Computed values

| Formula | Space group | System | lab value | Functional | Calculated smallest direct gap [eV] |
|---|---|---|---|---|---|
| strontium palladium selenide (Sr2PdSe) | R-3m, no. 166 | on the lattice of Ba2PdSe | - | HSE06 | 0.969 |
| indium gallium sulfide (InGaS3) | Cmc21, no. 36 | -1% uniaxial strain along [100] | unstrained InGaS3 (P61): band gap = 2.73 eV (imaging spectroscopic ellipsometry) | LDA | 1.732 |
| lithium vanadium oxide (LiVO3) | Cm, no. 8 | - | LiVO3 (C2/c): band gap = 3.1 eV (powder, 295 K, diffuse reflectance) | B3PW91 | 4.777 |
| MgZn3O4 | P3m1 | +2.25% uniaxial strain along [0001] | Mg0.25Zn0.75O (alloy, wurtzite, P63mc): band gap = 3.8 eV (film, 300 K, optical absorption) | mBEEF | 1.852 |
| cristobalite-type GeO2 | P41212, no. 92 | +0.75% uniaxial strain along [100] | unstrained GeO2 (rutile, P42/mnm): band gap = 4.68 eV | HSE06 | 5.542 |
| Ra2YSbO6 | Fm-3m, no. 225 | - | - | DSH | 6.863 |
| lithium oxide (LiO) | P-62m, no. 189 | - | LiO (P63/mmc): optical gap = 3.0 eV (powder, 295 K, UV/Vis diffuse reflectance) | HSE06 | 5.110 |
| BaPbCdO2Br2 | Cm, no. 8 | - | - | PBEsol | 2.680 |
| Na3TeO3F3 | R3, no. 146 | - | - | HSE06 | 4.690 |
| Al4GaP4As | Imm2, no. 44 | - | - | HSE12s | 2.292 |
| thallium cadmium chloride (Tl3Cd2Cl7) | I4/mmm, no. 139 | - | - | optB88-vdW | 2.563 |
| ordered Sn0.125Si0.875 | P-4m2, no. 115 | -1% biaxial strain in the (001) plane | - | r2SCAN | 0.541 |
| NaCl-type SrSe | - | -1.2% biaxial strain in the (001) plane | unstrained SrSe (NaCl structure, Fm-3m): smallest direct gap = 4.47 eV (2 K, at X) | DSH | 4.293 |
| ordered AlP0.25As0.75 | Amm2, no. 38 | - | - | SCAN0 | 2.958 |
| Al3GaSb2Bi2 | Fmm2, no. 42 | - | - | HSE06 | 0.773 |
| sodium beryllium arsenide (NaBeAs) | P4/nmm, no. 129 | - | - | r2SCAN+D3(BJ) | 1.834 |